Relaxed structures from a DFT study of interstitial Cr in Ge (Fd-3m)

They can include metastable forms, forms that only their symmetry keeps from distorting, and reference structures, such as a clean host or a free molecule. Many lattices were held, and may come from another functional.

A supercell with the defect (1 Cr and 64 Ge atoms, charge +1, net moment 5 μB), relaxed in r2SCAN:
65
Lattice="0 0 11.3609 0 -11.3609 0 11.3609 0 0" pbc="T T T"
Ge 6.386 -10.662 0.72
Ge 3.556 -7.801 0.72
Ge 0.721 -4.967 0.72
Ge 6.378 -4.958 0.699
Ge 3.565 -2.144 0.7
Ge 9.221 -2.136 0.72
Ge 0.777 -10.719 0.777
Ge 9.164 -7.745 0.776
Ge 4.97 -9.23 2.129
Ge 2.135 -6.385 2.136
Ge 4.971 -3.549 2.136
Ge 10.651 -3.55 2.129
Ge 7.806 -0.713 2.135
Ge 10.651 -9.23 2.164
Ge 7.758 -6.336 2.184
Ge 2.183 -0.762 2.184
Ge 9.221 -10.661 3.554
Ge 3.565 -10.641 3.564
Ge 0.722 -7.801 3.555
Ge 6.378 -7.82 3.563
Ge 3.553 -4.968 3.552
Ge 9.242 -4.957 3.563
Ge 0.7 -2.144 3.563
Ge 6.391 -2.132 3.552
Ge 2.129 -9.23 4.972
Ge 7.812 -9.23 4.97
Ge 4.97 -6.385 4.972
Ge 10.651 -6.392 4.971
Ge 2.134 -3.549 4.972
Ge 7.807 -3.549 4.972
Ge 4.97 -0.714 4.971
Ge 10.651 -0.706 4.971
Ge 0.722 -10.661 6.386
Ge 6.378 -10.641 6.377
Ge 3.564 -7.821 6.378
Ge 9.221 -7.801 6.385
Ge 0.7 -4.958 6.377
Ge 6.39 -4.969 6.389
Ge 3.552 -2.132 6.389
Ge 9.243 -2.143 6.377
Ge 4.97 -9.23 7.813
Ge 10.65 -9.231 7.778
Ge 7.806 -6.385 7.807
Ge 2.18 -6.338 7.761
Ge 4.97 -3.55 7.807
Ge 10.651 -3.549 7.814
Ge 7.758 -0.762 7.759
Ge 2.135 -0.713 7.808
Ge 3.556 -10.661 9.221
Ge 9.165 -10.718 9.164
Ge 6.387 -7.801 9.22
Ge 0.776 -7.747 9.165
Ge 3.564 -4.958 9.241
Ge 9.221 -4.966 9.22
Ge 0.722 -2.136 9.22
Ge 6.378 -2.144 9.24
Ge 2.162 -9.231 10.653
Ge 7.776 -9.231 10.652
Cr 10.65 -9.233 10.655
Ge 4.97 -6.392 10.652
Ge 10.65 -6.357 10.652
Ge 2.128 -3.55 10.652
Ge 7.812 -3.55 10.651
Ge 4.97 -0.707 10.652
Ge 10.65 -0.744 10.652

A supercell with the defect (1 Cr and 216 Ge atoms, charge +1, net moment 5 μB), relaxed in r2SCAN:
217
Lattice="0 0 17.0413 0 -17.0413 0 17.0413 0 0" pbc="T T T"
Ge 6.395 -16.333 0.711
Ge 12.061 -16.343 0.721
Ge 3.561 -13.48 0.721
Ge 9.227 -13.49 0.711
Ge 0.722 -10.642 0.721
Ge 6.394 -10.648 0.712
Ge 12.051 -10.631 0.7
Ge 3.555 -7.808 0.712
Ge 9.227 -7.806 0.71
Ge 14.911 -7.807 0.711
Ge 0.712 -4.975 0.71
Ge 6.395 -4.975 0.709
Ge 12.068 -4.974 0.712
Ge 3.57 -2.15 0.698
Ge 9.229 -2.134 0.711
Ge 14.9 -2.141 0.721
Ge 0.778 -16.399 0.775
Ge 14.84 -13.421 0.781
Ge 4.979 -14.91 2.133
Ge 10.641 -14.91 2.133
Ge 2.136 -12.064 2.138
Ge 7.81 -12.068 2.134
Ge 4.972 -9.228 2.132
Ge 10.64 -9.219 2.137
Ge 16.331 -9.221 2.133
Ge 2.131 -6.39 2.133
Ge 7.809 -6.389 2.134
Ge 13.488 -6.389 2.133
Ge 4.979 -3.558 2.136
Ge 10.648 -3.552 2.132
Ge 16.33 -3.558 2.132
Ge 7.81 -0.711 2.133
Ge 13.484 -0.716 2.138
Ge 16.329 -14.909 2.166
Ge 13.429 -12.01 2.191
Ge 2.187 -0.767 2.186
Ge 3.57 -16.322 3.568
Ge 9.228 -16.334 3.553
Ge 14.9 -16.343 3.56
Ge 0.722 -13.48 3.56
Ge 6.394 -13.489 3.554
Ge 12.051 -13.501 3.571
Ge 3.556 -10.646 3.555
Ge 9.228 -10.649 3.553
Ge 14.921 -10.631 3.571
Ge 0.713 -7.808 3.554
Ge 6.392 -7.81 3.551
Ge 12.07 -7.807 3.552
Ge 3.553 -4.974 3.551
Ge 9.23 -4.971 3.551
Ge 14.91 -4.974 3.553
Ge 0.7 -2.149 3.568
Ge 6.394 -2.132 3.552
Ge 12.066 -2.136 3.555
Ge 2.131 -14.91 4.98
Ge 7.81 -14.91 4.973
Ge 13.489 -14.91 4.98
Ge 4.972 -12.069 4.974
Ge 10.64 -12.064 4.982
Ge 16.331 -12.068 4.98
Ge 2.131 -9.228 4.974
Ge 7.809 -9.227 4.974
Ge 13.485 -9.219 4.982
Ge 4.971 -6.39 4.973
Ge 10.648 -6.388 4.974
Ge 16.331 -6.39 4.973
Ge 2.134 -3.559 4.98
Ge 7.811 -3.551 4.973
Ge 13.49 -3.551 4.973
Ge 4.98 -0.714 4.98
Ge 10.648 -0.71 4.973
Ge 16.33 -0.71 4.979
Ge 0.712 -16.333 6.393
Ge 6.396 -16.331 6.394
Ge 12.068 -16.334 6.393
Ge 3.555 -13.489 6.393
Ge 9.227 -13.491 6.395
Ge 14.911 -13.49 6.394
Ge 0.713 -10.648 6.393
Ge 6.392 -10.65 6.391
Ge 12.07 -10.649 6.394
Ge 3.553 -7.81 6.391
Ge 9.231 -7.81 6.391
Ge 14.913 -7.807 6.395
Ge 0.711 -4.975 6.393
Ge 6.392 -4.971 6.39
Ge 12.071 -4.971 6.391
Ge 3.553 -2.133 6.392
Ge 9.231 -2.132 6.391
Ge 14.91 -2.134 6.392
Ge 4.972 -14.911 7.811
Ge 10.648 -14.91 7.811
Ge 16.331 -14.91 7.811
Ge 2.132 -12.068 7.812
Ge 7.809 -12.068 7.812
Ge 13.488 -12.068 7.812
Ge 4.971 -9.228 7.811
Ge 10.648 -9.228 7.813
Ge 16.331 -9.228 7.812
Ge 2.131 -6.39 7.811
Ge 7.81 -6.389 7.812
Ge 13.488 -6.389 7.812
Ge 4.971 -3.551 7.812
Ge 10.649 -3.551 7.811
Ge 16.331 -3.552 7.811
Ge 2.132 -0.711 7.811
Ge 7.81 -0.711 7.811
Ge 13.489 -0.711 7.811
Ge 3.556 -16.335 9.226
Ge 9.228 -16.332 9.226
Ge 14.911 -16.333 9.226
Ge 0.712 -13.491 9.227
Ge 6.395 -13.492 9.226
Ge 12.068 -13.49 9.227
Ge 9.231 -10.65 9.23
Ge 3.553 -10.65 9.228
Ge 14.91 -10.648 9.227
Ge 0.711 -7.808 9.226
Ge 6.392 -7.811 9.23
Ge 12.071 -7.81 9.23
Ge 3.553 -4.973 9.229
Ge 9.231 -4.972 9.23
Ge 14.913 -4.975 9.226
Ge 0.714 -2.135 9.226
Ge 6.393 -2.133 9.228
Ge 12.07 -2.132 9.227
Ge 2.132 -14.912 10.642
Ge 7.81 -14.911 10.649
Ge 13.489 -14.91 10.643
Ge 4.979 -12.065 10.643
Ge 10.648 -12.069 10.65
Ge 16.33 -12.069 10.643
Ge 2.134 -9.221 10.643
Ge 13.49 -9.228 10.65
Ge 16.331 -6.391 10.649
Ge 2.131 -3.553 10.649
Ge 7.81 -3.551 10.65
Ge 13.486 -3.559 10.642
Ge 4.973 -0.711 10.649
Ge 10.641 -0.714 10.642
Ge 16.332 -0.712 10.642
Ge 7.811 -9.228 10.651
Ge 4.971 -6.389 10.65
Ge 10.649 -6.39 10.651
Ge 0.724 -16.345 12.059
Ge 6.395 -16.335 12.066
Ge 12.052 -16.322 12.051
Ge 3.571 -13.504 12.051
Ge 9.229 -13.49 12.067
Ge 14.9 -13.48 12.06
Ge 0.7 -10.633 12.052
Ge 6.394 -10.65 12.069
Ge 12.066 -10.646 12.065
Ge 3.553 -7.809 12.069
Ge 9.231 -7.81 12.069
Ge 14.91 -7.809 12.067
Ge 0.714 -4.975 12.066
Ge 6.393 -4.973 12.069
Ge 12.071 -4.974 12.069
Ge 14.924 -2.15 12.051
Ge 3.557 -2.138 12.064
Ge 9.23 -2.133 12.068
Ge 2.186 -12.016 13.435
Ge 13.434 -0.767 13.434
Ge 4.98 -14.912 13.49
Ge 10.642 -14.91 13.491
Ge 16.33 -14.912 13.453
Ge 7.81 -12.068 13.49
Ge 13.484 -12.064 13.486
Ge 4.979 -9.221 13.488
Ge 10.648 -9.228 13.491
Ge 16.33 -9.222 13.491
Ge 2.132 -6.391 13.49
Ge 7.81 -6.39 13.49
Ge 13.489 -6.39 13.49
Ge 4.973 -3.552 13.49
Ge 10.641 -3.559 13.487
Ge 16.332 -3.559 13.489
Ge 2.137 -0.717 13.484
Ge 7.811 -0.712 13.49
Ge 14.845 -16.401 14.842
Ge 0.777 -13.427 14.844
Ge 3.562 -16.344 14.898
Ge 9.228 -16.333 14.91
Ge 6.395 -13.491 14.91
Ge 12.061 -13.48 14.899
Ge 3.569 -10.633 14.92
Ge 9.228 -10.648 14.908
Ge 14.9 -10.642 14.9
Ge 0.712 -7.808 14.91
Ge 6.395 -7.808 14.911
Ge 12.069 -7.808 14.909
Ge 3.555 -4.975 14.907
Ge 9.228 -4.975 14.911
Ge 14.911 -4.975 14.909
Ge 0.724 -2.142 14.898
Ge 6.395 -2.135 14.907
Ge 12.053 -2.15 14.921
Ge 2.167 -14.911 16.332
Ge 7.81 -14.91 16.332
Ge 13.454 -14.91 16.333
Cr 16.325 -14.911 16.333
Ge 4.978 -12.068 16.333
Ge 10.641 -12.068 16.332
Ge 16.329 -12.035 16.334
Ge 2.131 -9.222 16.333
Ge 7.81 -9.228 16.333
Ge 13.489 -9.221 16.332
Ge 4.972 -6.39 16.332
Ge 10.648 -6.39 16.332
Ge 16.331 -6.39 16.332
Ge 2.132 -3.559 16.33
Ge 7.81 -3.552 16.332
Ge 13.489 -3.558 16.332
Ge 4.98 -0.711 16.331
Ge 10.642 -0.711 16.333
Ge 16.331 -0.748 16.331

A supercell with the defect (1 Cr and 64 Ge atoms, charge +1, net moment 5 μB), relaxed in HSE06 with r2SCAN's correction to the forces for the k-mesh:
65
Lattice="0 0 11.3504 0 -11.3504 0 11.3504 0 0" pbc="T T T"
Ge 6.38 -10.652 0.718
Ge 3.553 -7.794 0.718
Ge 0.72 -4.962 0.718
Ge 6.372 -4.953 0.698
Ge 3.561 -2.143 0.698
Ge 9.213 -2.134 0.718
Ge 0.779 -10.711 0.778
Ge 9.154 -7.735 0.778
Ge 4.965 -9.221 2.127
Ge 2.131 -6.38 2.133
Ge 4.965 -3.546 2.134
Ge 10.64 -3.546 2.127
Ge 7.798 -0.713 2.133
Ge 10.64 -9.221 2.163
Ge 7.748 -6.329 2.184
Ge 2.182 -0.763 2.184
Ge 3.549 -4.965 3.547
Ge 6.384 -2.13 3.547
Ge 9.213 -10.652 3.551
Ge 3.561 -10.631 3.56
Ge 0.72 -7.794 3.551
Ge 6.372 -7.815 3.56
Ge 9.233 -4.953 3.56
Ge 0.7 -2.143 3.56
Ge 2.125 -9.221 4.967
Ge 7.805 -9.221 4.967
Ge 4.965 -6.379 4.967
Ge 10.64 -6.386 4.967
Ge 2.132 -3.546 4.967
Ge 7.798 -3.546 4.967
Ge 4.965 -0.713 4.967
Ge 10.64 -0.706 4.967
Ge 0.72 -10.652 6.379
Ge 6.372 -10.631 6.37
Ge 3.561 -7.815 6.37
Ge 9.213 -7.794 6.379
Ge 0.7 -4.953 6.37
Ge 6.384 -4.965 6.383
Ge 3.549 -2.13 6.383
Ge 9.233 -2.143 6.37
Ge 2.182 -6.329 7.75
Ge 7.748 -0.763 7.75
Ge 4.965 -9.221 7.806
Ge 10.64 -9.221 7.771
Ge 7.798 -6.38 7.8
Ge 4.965 -3.546 7.8
Ge 10.64 -3.546 7.806
Ge 2.131 -0.713 7.8
Ge 3.553 -10.652 9.211
Ge 9.154 -10.711 9.152
Ge 6.38 -7.794 9.211
Ge 0.779 -7.735 9.152
Ge 3.561 -4.953 9.232
Ge 9.213 -4.962 9.211
Ge 0.72 -2.134 9.211
Ge 6.372 -2.143 9.232
Ge 2.161 -9.221 10.642
Ge 7.769 -9.221 10.642
Cr 10.641 -9.222 10.641
Ge 4.965 -6.386 10.642
Ge 10.64 -6.35 10.642
Ge 2.125 -3.546 10.642
Ge 7.805 -3.546 10.642
Ge 4.965 -0.706 10.642
Ge 10.64 -0.742 10.642

A supercell with the defect (1 Cr and 64 Ge atoms, charge +1, net moment 5 μB), relaxed in PBEsol with r2SCAN's correction to the forces for the k-mesh:
65
Lattice="0 0 11.4023 0 -11.4023 0 11.4023 0 0" pbc="T T T"
Ge 6.415 -10.699 0.72
Ge 3.563 -7.832 0.72
Ge 0.722 -4.99 0.72
Ge 6.402 -4.976 0.699
Ge 3.577 -2.152 0.699
Ge 9.257 -2.138 0.72
Ge 0.776 -10.753 0.774
Ge 9.203 -7.778 0.774
Ge 4.988 -9.263 2.133
Ge 2.142 -6.408 2.144
Ge 4.988 -3.562 2.144
Ge 10.689 -3.562 2.133
Ge 7.833 -0.717 2.144
Ge 10.689 -9.263 2.158
Ge 7.785 -6.36 2.192
Ge 2.19 -0.765 2.192
Ge 3.577 -10.677 3.575
Ge 9.257 -10.699 3.562
Ge 6.402 -7.853 3.575
Ge 0.722 -7.832 3.562
Ge 3.566 -4.988 3.564
Ge 9.278 -4.976 3.575
Ge 0.7 -2.152 3.575
Ge 6.413 -2.14 3.564
Ge 2.131 -9.263 4.989
Ge 7.844 -9.263 4.989
Ge 4.988 -6.408 4.989
Ge 10.689 -6.419 4.989
Ge 2.142 -3.562 4.989
Ge 7.833 -3.562 4.989
Ge 4.988 -0.717 4.989
Ge 10.689 -0.706 4.989
Ge 0.722 -10.699 6.414
Ge 6.402 -10.677 6.4
Ge 3.577 -7.853 6.4
Ge 9.257 -7.832 6.414
Ge 0.7 -4.976 6.4
Ge 6.413 -4.988 6.411
Ge 9.278 -2.152 6.4
Ge 3.566 -2.14 6.411
Ge 4.988 -9.263 7.846
Ge 10.689 -9.263 7.821
Ge 2.19 -6.36 7.787
Ge 7.833 -6.408 7.835
Ge 4.988 -3.562 7.835
Ge 10.689 -3.562 7.846
Ge 7.785 -0.765 7.787
Ge 2.142 -0.717 7.835
Ge 9.203 -10.753 9.201
Ge 0.776 -7.778 9.201
Ge 3.563 -10.699 9.255
Ge 6.415 -7.832 9.255
Ge 3.577 -4.976 9.277
Ge 9.257 -4.99 9.255
Ge 6.402 -2.152 9.277
Ge 0.722 -2.138 9.255
Ge 2.156 -9.263 10.691
Ge 7.819 -9.263 10.691
Cr 10.69 -9.264 10.69
Ge 4.988 -6.419 10.691
Ge 10.689 -6.394 10.691
Ge 2.131 -3.562 10.691
Ge 7.844 -3.562 10.691
Ge 4.988 -0.706 10.691
Ge 10.689 -0.731 10.691
